beta-TaNO (001) surface, film 10.2 angstroms in thickness
functional: PBE0@PBE
calculated lowest direct bandgap: 3.833 eV
observed: bulk TaNO (P21/c): smallest direct gap = 2.67 eV (powder, optical)

S-Al2CuMg (001) surface, film 10.6 angstroms in thickness
functional: DFT-PBE
work function Φ: 4.16 eV

Pt2Mo (001) surface in No. 71, film 12.4 angstroms in thickness
functional: r2SCAN+rVV10
remark: doubtful: it includes the strain energy of another functional's geometry
surface formation energy: 2.85 J/m^2

Mn2LaGe2 (101) surface in No. 139, film 11.3 angstroms in thickness
functional: DFT-PBEsol
density of states within about 0.2 eV of the Fermi energy: 0.746 states/eV per atom
spin polarisation of the electronic states near the Fermi level: -19.49 %
maximum spin magnetic moment on a single atom: 2.868 μ_B